Simulation summary

## LuOH (Fddd), at 9 GPa
AM05 results
calculated smallest direct gap: 2.358 eV

## ordered InSe0.5S0.5, isolated sheet
PBE+D3(BJ) results
calculated smallest direct gap: 2.012 eV

## YSc2In3N6 (yttrium scandium indium nitride) (C2/m)
hybrid DFT (HSE06) results
calculated smallest direct gap: 1.506 eV

## ordered CdS0.75Se0.25 (P-43m), under uniaxial strain of -2% in the [110] direction
DFT-PBE results
calculated smallest direct gap: 0.811 eV

## Ge3Si5 (Amm2)
DFT-PBEsol results
calculated smallest direct gap: 0.500 eV

## ZnCdSSe (Pm), -2% uniaxial strain along [010]
revPBE+D3(BJ) results
calculated smallest direct gap: 0.941 eV
measured: Cd0.5Zn0.5S0.5Se0.5 (wurtzite, P63mc): band gap 2.45 eV (film, 300 K, optical transmission)

## barium diiodide (Pnma)
HSE06@PBE results
calculated smallest direct gap: 4.108 eV

## ScBi2GaO6 (scandium bismuth gallium oxide) (R3), ε = -1.5% along [0001], all other strain components zero
B3LYP results
calculated smallest direct gap: 4.768 eV

## ScGaAlN3 (scandium gallium aluminum nitride) (Imm2)
DFT (LDA) results
calculated smallest direct gap: 1.984 eV

## Ruddlesden-Popper Sr2TiO4 (I4/mmm), +2% biaxial strain in the (110) plane, other dimensions held
PW91 results
calculated smallest direct gap: 2.107 eV

## GeS, sheet
HSE06@PBE results
calculated smallest direct gap: 2.601 eV

## ε-FeSi (P213)
GW (G₀W₀@PBEsol) results
calculated smallest direct gap: 0.267 eV
measured: smallest direct gap 0.08 eV (single crystal, 4.2 K, infrared reflectivity and THz spectroscopy)

## AlSb (F-43m)
r²SCAN+rVV10 results
calculated smallest direct gap: 2.053 eV
measured: smallest direct gap 2.3 eV

## YSc3Ga3N7 (R3m)
SCAN results
calculated smallest direct gap: 1.500 eV

## BaCaTi2O6 (Fm-3m), +1.5% biaxial strain in the (111) plane, other dimensions held
optB88-vdW results
calculated smallest direct gap: 1.725 eV

## CsO (Immm), -1% biaxial strain in the (100) plane
GLLB-SC results
calculated smallest direct gap: 4.761 eV